Simulation summary

Compound & Space group & Case & Method & Remark & Maximum zone-center phonon frequency (no LO-TO splitting) [cm-1] & observed \\
\hline
Mg₄Ni₃Pd₃Ta₂ & P4/mmm, tetragonal & - & PET-OMat-S (machine-learned potential) & without LO-TO splitting & 340 & - \\
Ag₂CaLi₂P₂ & R3̄m, rhombohedral & - & PET-OMAD-S (machine-learned potential) & without LO-TO splitting & 399 & - \\
caesium niobate (CsNbO₃) & R3m, rhombohedral & - & GGA-PBEsol & without LO-TO splitting & 634 & - \\
In₂Zn & Fm3̄m, cubic & - & PET-OMat-S (machine-learned potential) & without LO-TO splitting & 115 & - \\
ZrSiO4 & Pmmm & on the lattice of GeSiO4 & GGA-PBEsol & without LO-TO splitting & 1215 & unstrained ZrSiO4 (zircon, tetragonal, I41/amd): highest zone-centre phonon 1008 cm⁻¹ (Raman spectroscopy) \\
AsFSe & P2₁, monoclinic & - & SevenNet-0+D3(BJ) (machine-learned potential) & without LO-TO splitting & 423 & - \\
anti-CdCl2-type Cs2O & R-3m & -1.5% biaxial strain in the (0001) plane & r²SCAN+D3(BJ) & without LO-TO splitting & 292 & - \\
CrInO₄ & P3̄m1, trigonal & - & PET-OMat-S (machine-learned potential) & without LO-TO splitting & 983 & - \\
CoPd2Ni4 & R3m & - & EAM (force field) & without LO-TO splitting & 298 & - \\
ScCu5 & F-43m & - & PET-MAD-S 1.6 (machine-learned potential) & without LO-TO splitting & 350 & - \\
Sr2Ga2Bi & Cmmm & - & GGA-PBEsol & without LO-TO splitting & 232 & - \\
AsIn₃N₂ & I4̄m2, tetragonal & - & MACE-MPA-0 (machine-learned potential) & without LO-TO splitting & 445 & - \\
SnTiZn & P6₃/mmc, hexagonal & - & GGA-PBEsol & without LO-TO splitting & 200 & - \\
Cs₂Te₅ & C2/m, monoclinic & - & GGA-PBEsol & without LO-TO splitting & 149 & - \\
BeHgSe₃Zn & Cm, monoclinic & - & MACE-MPA-0 (machine-learned potential) & without LO-TO splitting & 473 & - \\
Al₂LuO₆Y & P4/mmm, tetragonal & - & SevenNet-l3i5 (machine-learned potential) & without LO-TO splitting & 806 & - \\
CaAgBi & P4/nmm & - & PET-OMat-S (machine-learned potential) & without LO-TO splitting & 152 & - \\
Ag₃In₅ & Pmmm, orthorhombic & - & GGA-PBEsol & without LO-TO splitting & 137 & - \\
C₂H₇N₃O₂ & P1̄, triclinic & under an applied pressure of 3 GPa & r²SCAN+D3(BJ) & without LO-TO splitting & 3320 & - \\
BaLi₂Nb₂O₇ & I4/mmm, tetragonal & - & SevenNet-0 (machine-learned potential) & without LO-TO splitting & 771 & - \\
Li₅O₄Sb & C2/m, monoclinic & - & MACE-MPA-0 (machine-learned potential) & without LO-TO splitting & 560 & - \\
Co₄PdRu₃ & P6̄m2, hexagonal & - & MACE-MPA-0 (machine-learned potential) & not the ground state; without LO-TO splitting & 219 & - \\
CuHf & Pm3̄m, cubic & - & PET-OMat-S (machine-learned potential) & without LO-TO splitting & 140 & - \\
CoHf₂Si₄Ta & Pmm2, orthorhombic & - & MACE-MPA-0 (machine-learned potential) & without LO-TO splitting & 390 & - \\